| Crystal | Space group | Case | Functional | Remark | Result | lab value |
|---|---|---|---|---|---|---|
| cubic perovskite SrFeO3 | Pm-3m | - | LDA | - | average volume per atom 10.5 Å^3/atom | - |
| rhombohedral CuRh | R-3m | - | MACE-MPA-0 (machine-learned potential) | - | formation energy per atom 0.06 eV per atom | - |
| Co2AlSi | P4/mmm | - | SevenNet-0 (machine-learned potential) | without LO-TO splitting | top zone-centre optical mode 337 1/cm | - |
| rhombohedral CCdHf2 | R3m | - | vdW-DF3-opt1 | - | density of electronic states g(E) within roughly 0.2 eV on either side of the Fermi level 0.566 states/eV per atom; Fermi-surface average of v_F 3.482 10⁵ m/s | - |
| tetragonal InTi3Zn2 | P4/mmm | - | PBEsol | - | average volume per atom 16.0 Å^3/atom | - |
| hexagonal GeNb | P6_3/mmc | - | TM | - | average volume per atom 17.7 Å^3/atom | - |
| orthorhombic CdSe4Zn3 | Amm2 | - | PBEsol | - | average volume per atom 25.0 Å^3/atom | - |
| hexagonal Pt2SrZn3 | P6/mmm | +2.25% shear strain between [11-20] and [1-100] | HSE06 | - | theoretical electronic band gap 0.00 eV | - |
| tetragonal Al3AuPd2 | P4/mmm | - | optB88-vdW | - | average volume per atom 15.1 Å^3/atom | - |
| CsCl-type MnZn | - | - | RPA@PBEsol | doubtful: it includes the strain energy of another functional's geometry | formation energy per atom -0.03 eV per atom | - |
| tetragonal B2CoLa2NiRh4 | I4/mmm | - | rev-vdW-DF2 | - | density of electronic states g(E) within roughly 0.2 eV on either side of the Fermi level 0.396 states/eV per atom; spin polarisation near the Fermi level -41.07 %; largest on-site spin moment 0.483 Bohr magnetons | - |
| tetragonal Cd4Se5Sn | I-4 | - | r2SCAN | - | a-axis lattice constant 9.860 Å; length of lattice vector c 6.283 Å; calculated density 5.237 g/cm³; average nearest-neighbor distance 2.685 Å; d_min(Se–first shell) 2.661 Å; first-shell Se bond distance (max.) 2.895 Å | - |
| monoclinic C4N2TiV5 | C2 | - | r2SCAN | - | formation energy per atom -0.89 eV per atom | - |
| hexagonal SiTaTi | P-62m | - | HISS | - | average volume per atom 15.4 Å^3/atom | - |
| tetragonal PdRh2Si2 | P4/mbm | - | PBEsol | - | lowest optical phonon frequency at Γ (imaginary shown as negative) 47.91 1/cm; basal-plane ρ_e-ph at room temperature 22.19 μΩ cm; ρ_ph(300 K) along c 12.46 μΩ cm; dimensionless electron–phonon coupling λ_el-ph 0.331; conduction-electron mean free path at room temperature 8.386 nm | - |
| Ti2V2Ru | R-3m | - | r2SCAN | - | formation energy per atom -0.22 eV per atom | - |
| rhombohedral Al2MgO6Zn2 | R3m | - | r2SCAN | - | calculated density 4.410 g/cm³; average nearest-neighbor distance 1.917 Å; a-axis lattice constant 3.109 Å; length of lattice vector c 41.17 Å; avg. 1NN shell distance (Al site) 1.937 Å | - |
| rhombohedral MgO3Zr | R-3c | - | TM | - | formation energy per atom -3.11 eV per atom | - |
| rhombohedral CrF6Pb | R-3 | - | PBEsol | - | formation energy per atom -2.43 eV per atom | - |
| B2 PdCu | Pm-3m | - | r²SCAN+rVV10 | doubtful: it includes the strain energy of another functional's geometry | formation energy per atom -0.13 eV per atom | formation enthalpy = -25.3 kJ/mol |
| trigonal CdCl6KTl | P312 | - | r2SCAN | - | theoretical electronic band gap 2.82 eV | - |
| cubic AgCaSb | F-43m | - | PBEsol | - | polycrystalline longitudinal elastic wave velocity v_l 4.018 km/s; S-wave velocity of the polycrystalline material 2.204 km/s; θ_D^el 249.3 K | - |
| Sc3GaN | Pm-3m | - | SCAN | - | formation energy per atom -1.30 eV per atom | - |
| tetragonal Al2Ir5La | I4/mmm | - | SCAN | doubtful: it includes the strain energy of another functional's geometry | formation energy per atom -0.60 eV per atom | - |
| rhombohedral Cl2Lu2Pb | R-3m | - | BEEF-vdW | - | density of electronic states g(E) within roughly 0.2 eV on either side of the Fermi level 0.145 states/eV per atom | - |
| rhombohedral CaN2Zr | R-3m | at 4.5 GPa | r2SCAN | - | average volume per atom 13.0 Å^3/atom | - |
| monoclinic As4Ca3Ga2 | C2/c | - | r²SCAN0 | - | theoretical lowest direct bandgap 2.293 eV | - |
| orthorhombic Cu3Mo | Pmmm | - | PBEsol | without LO-TO splitting | top zone-centre optical mode 250 1/cm | - |
| MnCo2Sn | Fm-3m | +1.5% uniaxial strain along [110] | SevenNet-l3i5 (machine-learned potential) | - | E_strain 0.670 meV/atom; longitudinal stress in uniaxial tension (+) or compression (−) 1.130 GPa | - |
| rhombohedral N2Sc2Ti | R-3m | on the lattice of Sc2ZrN2 | HSE06 | - | density of electronic states g(E) within roughly 0.2 eV on either side of the Fermi level 0.320 states/eV per atom | - |
| tetragonal AgCuMg2Sb2 | P-4m2 | - | r2SCAN | - | average volume per atom 21.3 Å^3/atom | - |
| hexagonal Ca4ClIN2 | P-6m2 | -2% uniaxial strain along [11-20] | PET-OMat-S (machine-learned potential) | - | average volume per atom 21.0 Å^3/atom | - |